Experiment gives BaSnO3 (perovskite, Pm-3m) a band gap of 3.1 eV. According to PBE, BaSnO₃ in R3̄c, rhombohedral has a calculated bandgap of 0.9 eV.
At the HSE06 level, ScInN₂ in P4/mmm, tetragonal shows a calculated bandgap of 1.0 eV.
At the r2SCAN+rVV10 level, HfTiPtSe₆ in P3m1, trigonal (+4.5% biaxial strain in the (0001) plane) (remark: doubtful) shows a DOS within ~0.2 eV of EF of 0.225 states/eV per atom.
At the r²SCAN level, Fe₃PdPtNi in P3m1, trigonal (remark: doubtful: it includes the strain energy of another functional's geometry) shows a ΔHf of -0.1 eV atom⁻¹.
According to PBE, AgCuCr₂Se₄ in Cm, monoclinic (+2% biaxial strain in the (001) plane) (remark: doubtful: the gap is so narrow that the bands may be crossed or inverted) has a calculated bandgap of 0.1 eV.
At the MS2 level, InAlO₃ in I4/mcm, tetragonal (remark: doubtful: it includes the strain energy of another functional's geometry) shows a ΔHf of -2.3 eV atom⁻¹.
According to PBEsol, SnSi₆Ge₇ in R3, rhombohedral (-1.6% biaxial strain in the (0001) plane) has a strain component in the direction normal to (0001) of 0.711 %.
At the PBEsol level, InGaTe₂ in I4/mcm, tetragonal (+2.4% uniaxial strain along [001]) (remark: without LO-TO splitting) shows a highest phonon wavenumber at q = 0 (without LO–TO splitting) of 214 cm-1.
At the PBEsol level, TaVO₅ in I4mm, tetragonal (at 8 GPa) shows a unit-cell parameter a of 5.046 Å, a c-axis length of 8.780 Å, a mass per unit volume of 4.633 g/cc, a mean NN distance of 1.764 Å, a minimum first-shell coordination distance d_min of Ta of 1.834 Å and a longest Ta–neighbour distance in the first coordination sphere of 1.894 Å.
According to r²SCAN, ThPt₂Si₂ in P4/nmm, tetragonal has a DOS within ~0.2 eV of EF of 0.302 states/eV per atom.
At the PBE level, KScSTe in Pmm2, orthorhombic shows a calculated lowest direct band-gap energy E_dir of 1.569 eV.
At the PBE level, Cd₂Re₂O₇ in Fd3̄m, cubic (remark: doubtful: it includes the strain energy of another functional's geometry) shows a ΔHf of -1.3 eV atom⁻¹.
At the revPBE+D3(BJ) level, wurtzite InSb in P6₃mc, hexagonal (+1% biaxial strain in the (11-20) plane, other dimensions held) shows a lowest zone-centre optic mode frequency (negative when imaginary) of 23.89 cm-1.
At the r²SCAN level, Si-XII (+2% biaxial strain in the (0001) plane) shows a lowest zone-centre optic mode frequency (negative when imaginary) of 159.0 cm-1.
Experiment gives LiMnAs (P4/nmm) an ordered moment of 3.72 μB (for Mn, at 1.6 K, by neutron diffraction, on a powder). According to PBE, LiMnAs in P4/nmm has a maximum local spin moment of 3.545 μ_B.
According to PBEsol, SnCd₅O₆ in P31m, trigonal has a mass per unit volume of 6.602 g/cc, a mean NN distance of 2.138 Å, a unit-cell parameter a of 6.253 Å, a c-axis length of 5.771 Å and a mean distance between the tin site and the 4 closest atoms of 2.067 Å.
According to PBEsol, Nb₄AsP₃ in Cc, monoclinic (Cc order with 50% unlike pairs) has a mass per unit volume of 7.028 g/cc, a mean NN distance of 2.526 Å, a unit-cell parameter a of 9.475 Å, a b of 9.475 Å, a c-axis length of 6.154 Å and a β (conventional cell) of 112.7 °.
According to BLYP+D3, Ga₆P₃As₂Sb in Cm, monoclinic (-1% biaxial strain in the (010) plane) has a cell volume per atom of 23 Å³ per atom.
According to PBE, YPbPS in P4/mmm has a unit-cell parameter a of 4.106 Å, a c-axis length of 5.835 Å, a mass per unit volume of 6.063 g/cc, a mean NN distance of 2.903 Å, a minimum first-shell coordination distance d_min of S of 2.903 Å and a longest S–neighbour distance in the first coordination sphere of 2.917 Å.
According to PBE, AgIn in P4/mmm, tetragonal (+1% biaxial strain in the (100) plane) has a lowest zone-centre optic mode frequency (negative when imaginary) of 71.00 cm-1.
According to SCAN, CdSnO3 in C2/m has an average electron effective mass of 0.17 m_0.
According to PBEsol, B2 ErZn in Pm-3m (remark: not the ground state) has a second-order elastic constant C12 of 42.18 GPa, a second-order elastic constant C44 of 50.08 GPa, a maximum local spin moment of 2.435 μ_B, a Poisson's ratio (Voigt–Reuss–Hill average) of 0.242, a longitudinal sound velocity vl (polycrystalline) of 3.356 km s⁻¹ and a transverse acoustic velocity vT in polycrystalline form of 1.957 km s⁻¹.
Experimentally, CdIn2O4 (Fd-3m) has a density of 6.92 g/cm³ (spinel, powder) and a = 9.165 Å (spinel). At the PBEsol level, spinel CdIn₂O₄ shows a mass per unit volume of 6.907 g/cc, a mean NN distance of 2.191 Å, a unit-cell parameter a of 9.209 Å and a mean distance between the indium site and the 6 closest atoms of 2.190 Å.
According to Stillinger-Weber (force field), CdHgZn2S4 in P3m1 (+2.4% biaxial strain in the (0001) plane) has a lowest zone-centre optic mode frequency (negative when imaginary) of 47.48 cm-1.
According to PET-OMat-S (machine-learned potential), VTiSi₂ in Pmmm, orthorhombic has a lowest zone-centre optic mode frequency (negative when imaginary) of 59.38 cm-1.
According to PBEsol, CoZn in P6/mmm, hexagonal (spins ferromagnetic) has a calculated bandgap of 0.0 eV.
According to PBEsol, Co₂PdNiGe₄ in Pm, monoclinic (+2% uniaxial strain along [010]) has a DOS within ~0.2 eV of EF of 0.303 states/eV per atom, an elastic strain energy of 0.969 meV atom⁻¹ and an applied uniaxial stress (σ > 0 for tension) of 1.517 GPa.
According to rev-vdW-DF2, RuCuAl₂ in P4/mmm, tetragonal has a cell volume per atom of 13 Å³ per atom.
According to PBEsol, GaAlNSb in P3m1, trigonal has a mass per unit volume of 5.550 g/cc, a mean NN distance of 2.260 Å, a unit-cell parameter a of 3.140 Å, a c-axis length of 16.29 Å and a mean distance between the antimony site and the 4 closest atoms of 3.053 Å.
At the PBEsol level, Li₄BaN₂ in I4₁/amd, tetragonal (-0.5% biaxial strain in the (110) plane) shows an elastic strain energy of 0.282 meV atom⁻¹ and a mean in-plane stress (negative in compression) of -0.440 GPa.
According to PBE, Ta₅Cr₃Al₂C₆ in P3m1, trigonal (+1.5% biaxial strain in the (0001) plane) has a cell volume per atom of 12 Å³ per atom.
At the PBE+U level, K₂LiGdCl₆ in Fm3̄m, cubic shows a ΔHf of -2.5 eV atom⁻¹.